| crystal | symmetry | case | method | result | experiment |
|---|---|---|---|---|---|
| AsBa2GaTe5 | No. 36 | - | r2SCAN+rVV10 | occupation n_5p per Ba atom 6.0; barycentre of the filled part of the Ba 5p band referenced to the valence band edge Ev -12.93 eV; occupation n_4s per Ga atom 1.2; barycentre of the filled part of the Ga 4s band referenced to the valence band edge Ev -6.62 eV; occupation n_4p per Ga atom 1.9; barycentre of the filled part of the Ga 4p band referenced to the valence band edge Ev -4.50 eV | - |
| BrFIU | No. 160 | - | HSE | theoretical band-gap energy 2.17 eV | - |
| Ir4Sn6Zr | No. 121 | Sn-119 Mossbauer data | r²SCAN | average isomer shift relative to CaSnO3 or SnO2 1.67 mm/s | - |
| Bi4O7 | No. 2 | - | r²SCAN | bulk elastic modulus 79 GPa | bulk modulus 101 GPa (synchrotron powder XRD in a diamond anvil cell) |
| HfNi8Y3 | No. 160 | - | r²SCAN | bulk elastic modulus 142 GPa | - |
| CaMgSb | No. 139 | - | r2SCAN+rVV10 | stiffness matrix element C11 90.3 GPa; stiffness matrix element C12 38.2 GPa; stiffness matrix element C13 17.3 GPa; stiffness matrix element C33 103 GPa; stiffness matrix element C44 27.6 GPa; stiffness matrix element C66 48.0 GPa | - |
| Ag12Ga5Zn2 | No. 12 | - | r²SCAN | plasma frequency 5.92 eV; vF,rms 8.98 ×10⁵ m/s; electrical resistivity times electron MFP 13.4 ×10⁻¹⁶ Ω m²; minimum plasma frequency 5.69 eV; plasma frequency along the direction where it is highest 6.23 eV; figure of merit ρλ along the optimal transport axis 12.9 ×10⁻¹⁶ Ω m² | - |
| CCoGaY2 | No. 123 | - | r²SCAN | real part ε1 of the complex permittivity for 633 nm light -0.63; imaginary part of the dielectric constant at a wavelength of 633 nm 20 | - |
| L10 FeNi | P4/mmm | - | r²SCAN | elastic shear modulus 83.3 GPa; Young's modulus of elasticity 219 GPa; lateral contraction ratio ν 0.31; ρ 8.52 g/cm^3; K 195 GPa; elastic anisotropy (universal index) 1.7 | FeNi (tetrataenite, P4/mmm): density 8.275 g/cm³ (calculated from cell) |
| ordered SnSe1.5S0.5 | No. 31 | - | r2SCAN+rVV10 | hole density-of-states effective mass 1.9 m_0; valence-band effective DOS at 300 K 6.3e+19 cm⁻³; VB1–VB2 splitting 0.02 eV | - |
| BCeMoO6 | No. 14 | - | r2SCAN+U | total magnetic moment per atom 0.11 Bohr magnetons per atom | - |
| C9H16N3O2P | No. 4 | - | r2SCAN+rVV10 | bulk elastic modulus 14 GPa | - |
| AlBa2F7 | No. 15 | - | r²SCAN | stiffness matrix element C11 104 GPa; stiffness matrix element C12 37.7 GPa; stiffness matrix element C13 30.2 GPa; stiffness matrix element C22 64.0 GPa; stiffness matrix element C23 54.3 GPa; stiffness matrix element C33 80.0 GPa | - |
| Cs5Hg19 | No. 87 | - | r²SCAN | L* (CIELAB colour) 69; a* coordinate in CIELAB color space 0.00; b* (CIELAB color) -5; chroma (C*ab) 5 | - |
| CsSe3V | No. 20 | - | r2SCAN+rVV10 | formation energy per atom -1.04 eV per atom | - |
| MoTaTi | No. 12 | - | r²SCAN | elastic shear modulus 73.4 GPa; Young's modulus of elasticity 195 GPa; lateral contraction ratio ν 0.33; ρ 10.8 g/cm^3; K 190 GPa; elastic anisotropy (universal index) 0.13 | - |